MgGeAsP (I2<sub>1</sub>2<sub>1</sub>2<sub>1</sub>) | HSE06 | calculated minimum vertical band gap: 1.964 eV
Cs3ClBr2 (P-3m1) | HSE06 | calculated minimum vertical band gap: 5.535 eV
Ga<sub>2</sub>Al<sub>2</sub>As<sub>3</sub>Sb (C2), ε<sub>biax</sub> = -2% in the (001) plane | HSE06 | calculated minimum vertical band gap: 1.505 eV | total energy per atom referenced to zero strain: 8.273 meV atom⁻¹ | average of the two in-plane principal stresses (tension taken as positive): -2.767 GPa
barium germanate (BaGeO<sub>3</sub>) (R-3), ε<sub>biax</sub> = +0.5% in the (11-20) plane | PBEsol | calculated minimum vertical band gap: 3.582 eV
BaTiP2S8 (P-3), +4.5% biaxial strain in the (0001) plane | MGGAC | calculated minimum vertical band gap: 1.258 eV
Ca<sub>3</sub>Cd<sub>2</sub>Cu<sub>2</sub>As<sub>4</sub> (P-3m1), ε<sub>biax</sub> = -1.5% in the (11-20) plane | HISS | calculated minimum vertical band gap: 1.367 eV | total energy per atom referenced to zero strain: 3.964 meV atom⁻¹ | average of the two in-plane principal stresses (tension taken as positive): -1.994 GPa
Ga<sub>5</sub>Al<sub>3</sub>Sb<sub>4</sub>As<sub>4</sub> (Amm2), under uniaxial strain of -3% in the [100] direction | B1WC | calculated minimum vertical band gap: 0.800 eV
Ge<sub>3</sub>Si<sub>7</sub> (R3m), (0001) biaxial strain, ε<sub>∥</sub> = +1.5%, ε<sub>⊥</sub> = 0 | HSE06 | calculated minimum vertical band gap: 1.522 eV | total energy per atom referenced to zero strain: 6.631 meV atom⁻¹ | average of the two in-plane principal stresses (tension taken as positive): 3.283 GPa
Li<sub>4</sub>BaSb<sub>2</sub> (R-3m) | GW (G0W0 from PBEsol) | calculated minimum vertical band gap: 1.739 eV
TeAsCl (P6<sub>3</sub>mc), under uniaxial strain of +2.4% in the [1-100] direction | rVV10 | calculated minimum vertical band gap: 0.759 eV
AlN (R3m), +1.6% uniaxial strain along [0001] | TASK | calculated minimum vertical band gap: 5.843 eV; vs expt.: AlN (F-43m): smallest direct gap = 5.93 eV (film, spectroscopic ellipsometry)
Ca<sub>2</sub>Ag<sub>2</sub>SeTeF<sub>2</sub> (P4mm) | PBE0 | calculated minimum vertical band gap: 2.482 eV | G<sub>Hill</sub>: 26.65 GPa | VRH-averaged elastic modulus E: 69.43 GPa | C<sub>11</sub>: 102.6 GPa | C<sub>12</sub>: 39.25 GPa | C<sub>13</sub>: 41.77 GPa